DFT results

| Compound | Symmetry | System | Theory | Average volume per atom [Å³ per atom] | observed |
|---|---|---|---|---|---|
| Na$_2$MoF$_6$ (sodium molybdenum fluoride) | P-31m, trigonal | (10-10) plane strained biaxially by +1.5% | DFT (PBEsol) | 14 | - |
| C8H10N2O6 | P1 | +2.4% uniaxial strain along [100] | r²SCAN+D3(BJ) | 9 | unstrained C8H10N2O6 (P1): volume 9.63 Å³/atom (293 K, diffraction) |
| YTaO$_4$ (yttrium tantalum oxide) | P-4m2, tetragonal | under 7.5 GPa pressure | DFT (r2SCAN) | 11 | YTaO4 (P2/c) at ambient pressure: volume 12.21 Å³/atom (diffraction) |
| SrCd$_2$As$_2$ (strontium cadmium arsenide) | P-3m1, trigonal | ε_[0001] = -0.8%, uniaxial | DFT-LDA | 24 | - |
| Mg$_3$YTe$_4$ (magnesium yttrium telluride) | Cmmm, orthorhombic | (001) plane strained biaxially by +1% | DFT (r2SCAN) | 28 | - |
| Cr-Zn compound CrZn | P4/nmm, tetragonal | FM configuration | DFT (r2SCAN) | 13 | - |
| Cs$_3$TaSe$_4$ (cesium tantalum selenide) | I-42m, tetragonal | - | PET-OMAD-S (machine-learned potential) | 49 | - |
| MgRhCo$_2$C (magnesium rhodium cobalt carbide) | P4/mmm, tetragonal | - | DFT (PBEsol) | 11 | - |
| Au-Sn-Bi compound AuSnBi | P-43m, cubic | - | DFT (PBEsol) | 26 | - |
| ordered RhIn$_{0.25}$Al$_{0.75}$ | P4/mmm, tetragonal | (001) plane strained biaxially by -1% | DFT (r2SCAN) | 14 | - |
| Fe-Pt-Ni compound FePtNi$_2$ | P4/mmm, tetragonal | - | rSCAN | 12 | - |
| EuSrTi$_2$O$_6$ (europium strontium titanium oxide) | I-42m, tetragonal | (001) plane strained biaxially by +1.5% | DFT (PBEsol) | 12 | - |
| Co-Pt-Ni-Al compound Co$_2$Pt$_2$NiAl | C2/m, monoclinic | ε_[001] = +3%, uniaxial | DFT (PBEsol) | 13 | - |
| Pu-Ga compound PuGa$_3$ | Pm-3m, cubic | - | DFT (PBEsol) | 18 | - |
| Ta2CrFe | Pm-3m | - | MACE-MPA-0 (machine-learned potential) | 15 | - |
| Fe-Pd-Pt-Ni compound Fe$_3$PdPtNi$_7$ | Pmmm, orthorhombic | - | r²SCAN+rVV10 | 12 | - |
| Mg$_2$CdAs$_2$O$_8$ | P-1, triclinic | - | PET-OMat-S (machine-learned potential) | 13 | - |
| Cu$_2$SnTe$_3$ (copper tin telluride) | Imm2, orthorhombic | (010) plane strained biaxially by +1% | DFT (PBEsol) | 28 | - |
| Heusler-type Mn$_3$Si | - | - | MACE-MPA-0 (machine-learned potential) | 11 | volume 11.67 Å³/atom (diffraction) |
| V$_3$As$_2$ (vanadium arsenide) | P4/m, tetragonal | (110) plane strained biaxially by -4.5% | CHGNet 0.3.0 (machine-learned potential) | 14 | unstrained V3As2 (P4/m): volume 14.78 Å³/atom (diffraction) |
| TlBiTe (thallium bismuth telluride) | Pnma, orthorhombic | - | PET-OMat-S (machine-learned potential) | 38 | - |
| ordered Ga$_{0.5}$Al$_{0.5}$P | P3m1, trigonal | (0001) plane strained biaxially by -2% | PET-MAD-S 1.6 (machine-learned potential) | 20 | - |
| Cr-Ir compound CrIr$_2$ | Cm, monoclinic | - | DFT (PBEsol) | 13 | - |
| La$_5$InSe$_4$ (lanthanum indium selenide) | I4/m, tetragonal | - | PET-OMat-S (machine-learned potential) | 30 | - |